With PBEsol, we obtain for wurtzite AlSb (P63mc) a volume of 29.1 Å³/atom. As measured, AlSb (F-43m) has a volume of 28.86 Å³/atom (diffraction).
Calculations on TaC (P63/mmc) with PBEsol yield a volume of 12.9 Å³/atom. Measurements on TaC (Fm-3m) find a volume of 11.04 Å³/atom (diffraction).
With r²SCAN, we obtain for body-centered cubic metallic silver a volume of 17.5 Å³/atom. As measured, Ag (Fm-3m) has a volume of 16.87 Å³/atom (diffraction).
With rigid-ion Morse (force field), we obtain for SiZrO4 (No. 119) (biaxial ε_∥ = -3.6%, (001) plane) (remark: doubtful: it relaxed to a cell whose proportions differ from the given one's by over 8%) a volume of 11.4 Å³/atom. In experiments on unstrained SiZrO4 (I41/amd), the volume is 10.97 Å³/atom (diffraction).
Calculations on HInO2 (No. 58) with SevenNet-l3i5 (machine-learned potential) yield a volume of 10.2 Å³/atom. Experimentally, HInO2 (Pmn21) has a volume of 9.80 Å³/atom (diffraction).
With r²SCAN, we obtain for K2RbBiBr6 (No. 225) a volume of 44.1 Å³/atom.
With GFN1-xTB (tight binding), we obtain for NbRu3O8 (R-3) (-3.6% uniaxial strain along [1-100]) a volume of 9.8 Å³/atom.
With SevenNet-l3i5 (machine-learned potential), we obtain for BaCa2PAs (P4mm) (+1.6% biaxial strain in the (100) plane) a volume of 37.9 Å³/atom.
With r²SCAN, we obtain for LiNbO3-type nickel titanium trioxide (biaxial ε_∥ = +1%, (0001) plane) a volume of 10.1 Å³/atom. As measured, unstrained NiTiO3 (R-3) has a volume of 10.11 Å³/atom (diffraction).
Calculations on C15 ScFe2 with PBEsol yield a volume of 13.3 Å³/atom. As measured, it has a volume of 14.53 Å³/atom (diffraction).
Calculations on Cd5S3Se2 (No. 160) (pressurized to 4 GPa) with PBEsol yield a volume of 24.6 Å³/atom.
With PBEsol, we obtain for MgNiZn (Imma) (at 9 GPa) a volume of 13.1 Å³/atom.
With PBE+D3(BJ), we obtain for TaWSe4 (No. 187) (under uniaxial strain of -1% in the [11-20] direction) a volume of 20.5 Å³/atom.
Calculations on TaNbCo4 (P-6m2) (+0.8% biaxial strain in the (0001) plane) with PET-OMat-S (machine-learned potential) yield a volume of 12.8 Å³/atom.
With PBE, we obtain for η-AuSn4 (No. 68) (biaxial ε_∥ = -0.8%, (010) plane) a volume of 25.9 Å³/atom. When unstrained AuSn4 (Aea2) is measured, the volume is 24.84 Å³/atom (diffraction).
With PET-MAD-S 1.6 (machine-learned potential), we obtain for BaSr2Nb3O9 (No. 123) (biaxial ε_∥ = -1.5%, (001) plane) a volume of 13.1 Å³/atom.